First-principles data

formula	symmetry	case	functional	remark	highest optical phonon frequency at Γ [cm⁻¹]	experiment
magnesium rhodium lead silicide Mg4Rh4PbSi3	I4mm	-	r²SCAN	without LO-TO splitting	363	-
Zr2TiS3H3I3	Cm	-	HSE06+D3(BJ)	without LO-TO splitting	1261	-
indium gallium aluminum antimonide In3Ga2Al2Sb7	I-4m2	-	PET-OMAD-S (machine-learned potential)	without LO-TO splitting	314	-
Ge2BiGaTe5	Cm	on the lattice of Ge2BiSbTe5	PBEsol	without LO-TO splitting	189	-
Mg-Hf-Ni compound MgHfNi2	Fm-3m	-	SOGGA	without LO-TO splitting	312	-
SnZn4Te2Se3	Cm	-	r²SCAN	without LO-TO splitting	221	-
MgYCu2	Fm-3m	-	LDA	without LO-TO splitting	245	-
Sr2Au4ZnAgAl4	C2/m	-	r²SCAN	without LO-TO splitting	300	-
rubidium copper iodide Rb3CuI2	Immm	+1.5% biaxial strain in the (001) plane	r²SCAN	without LO-TO splitting	78	-
Co-Ni-Cu compound CoNi2Cu	P4/mmm	on the lattice of CoPt2Cu	HSE12s	doubtful: the run may have ended in a false, metastable or unconverged electronic or spin state; without LO-TO splitting	214	-
Fe-Co-Pt compound FeCo2Pt	P4/mmm	-	HISS	doubtful: it relaxed to a cell whose proportions differ from the given one's by over 8%; without LO-TO splitting	266	-
gallium arsenide GaAs	-	+6.75% shear strain between [001] and [110]	HSE06	without LO-TO splitting	276	unstrained GaAs (F-43m): highest zone-centre phonon 269.1 cm⁻¹ (polycrystal, 295 K, micro-Raman)